Simulation summary

[RPA@r²SCAN] Se3S (C2), C2 atomic arrangement with 0% mixed pairs: heat of formation = 0.02 eV/atom
[vdW-DF] Mg2Zn5O7 (Imm2), Imm2 order with 29% unlike pairs: mean atomic volume = 12.8 Å3/atom
[PBEsol] YAuO2 (P6_3/mmc), +1.5% axial strain in the [11-20] direction: energy relative to the unstrained structure = 1.377 meV/atom, uniaxial stress σ (positive in tension) = 1.974 GPa
[r²SCAN+rVV10] Pd6Cu2Zn (Fmmm): electronic density of states near the Fermi level (within about 0.2 eV) = 0.710 states/eV per atom
[MACE-MPA-0 (machine-learned potential)] KAg3CdC6N6 (P312), +0.5% biaxial strain in the (0001) plane (remark: doubtful: it relaxed to a cell whose proportions differ from the given one's by over 8%): mean atomic volume = 21.7 Å3/atom
[HISS] Ti2Co3NiSi4 (C222): electronic density of states near the Fermi level (within about 0.2 eV) = 0.331 states/eV per atom
[r2SCAN] Pb2CdSnTe4 (R3m), -1.5% axial strain in the [0001] direction: energy relative to the unstrained structure = 0.987 meV/atom, uniaxial stress σ (positive in tension) = -0.619 GPa
[BEEF-vdW] Hf2Zr2Se7Te (Pm), -1.5% uniaxial strain along [100]: energy relative to the unstrained structure = 1.827 meV/atom, uniaxial stress σ (positive in tension) = -1.338 GPa
[PBEsol] MoCo3 (P-6m2): mean atomic volume = 11.7 Å3/atom [measured: MoCo3 (P63/mmc): volume 11.69 Å³/atom (diffraction)]
[MACE-MPA-0 (machine-learned potential)] Ca2PbBiO6 (R3), -0.5% biaxial strain in the (10-10) plane: mean atomic volume = 14.9 Å3/atom
[LDA] Cr3Os (Pm-3n) (remark: doubtful: the average over energy may be far from the value at the Fermi level itself, and can even change the other way): electronic density of states near the Fermi level (within about 0.2 eV) = 1.352 states/eV per atom
[r²SCAN+SOC] Y3RuZn3Ge2 (P-62m): calculated E_gap = 0.00 eV